With PBEsol, we obtain for SrAl2Te4 (P4/nbm) (-3% biaxial strain in the (110) plane) (remark: without LO-TO splitting) a highest Γ-point phonon frequency of 370 cm⁻¹.
With HSE06, we obtain for rock-salt InAs (Fm-3m, #225) (remark: without LO-TO splitting) a highest Γ-point phonon frequency of 112 cm⁻¹. Experimentally, InAs (zinc blende, F-43m) has a highest zone-centre phonon of 217.3 cm⁻¹ (300 K, Raman).
With r2SCAN, we obtain for Ga2Sc2BN5 (Imm2, #44) (remark: without LO-TO splitting) a highest Γ-point phonon frequency of 882 cm⁻¹.
Calculations on PdInO2 (P63/mmc, #194) with SevenNet-l3i5 (machine-learned potential) (remark: without LO-TO splitting) yield a highest Γ-point phonon frequency of 677 cm⁻¹.
Calculations on Ga2Se2S (Cm) with MACE-MPA-0+D3(BJ) (machine-learned potential) (remark: without LO-TO splitting) yield a highest Γ-point phonon frequency of 335 cm⁻¹.
With MACE-MPA-0 (machine-learned potential), we obtain for CaCu2O3 (Cmmm, #65) (remark: without LO-TO splitting) a highest Γ-point phonon frequency of 564 cm⁻¹.
Calculations on gamma-TiCu (P4/nmm, #129) ((110) in-plane biaxial strain of -1.5%) with HSE06 (remark: without LO-TO splitting) yield a highest Γ-point phonon frequency of 331 cm⁻¹.
Calculations on Ta2AlC MAX phase ((10-10) in-plane biaxial strain of +1.2%) with HSE06 (remark: without LO-TO splitting) yield a highest Γ-point phonon frequency of 697 cm⁻¹.